Computed values

At the r²SCAN+rVV10 level, alpha-nickel(II) molybdate shows a max. atomic spin moment ms of 1.654 μB. Experimentally, NiMoO4 (C2/m) has an ordered moment of 1.45 μB (for Ni, 1.5 K, neutron powder diffraction).
At the PBEsol+SOC level, NiTe2V2O10 in P-1 shows a max. atomic spin moment ms of 1.448 μB and a maximum absolute local orbital moment of 0.149 μB.
At the DFT-PBEsol level, a (100) slab of zircon-type thulium orthovanadate (film thickness 7.1 Å) shows a max. atomic spin moment ms of 1.831 μB.
At the DFT (r2SCAN) level, Cs12Pt6CP11 in P1 shows a max. atomic spin moment ms of 0.214 μB.
At the HSEsol level, CrCuMn2O4F4 in Immm shows a max. atomic spin moment ms of 3.459 μB.
At the vdW-DF2 level, Ba3NiO4 in R-3c shows a max. atomic spin moment ms of 1.254 μB.
At the hybrid DFT (HSE06) level, a neutral vanadium-on-silver antisite defect in AgVF6 in P4_2/mcm (supercell size: 32 atoms) (remark: doubtful: differences from other cells or methods may come from unequal k-meshes, smearings or other settings) shows a max. atomic spin moment ms of 1.613 μB.
According to DFT (r2SCAN), a (001) slab of CsTiTe2 in C2/c (film thickness 5.9 Å) has a max. atomic spin moment ms of 0.951 μB.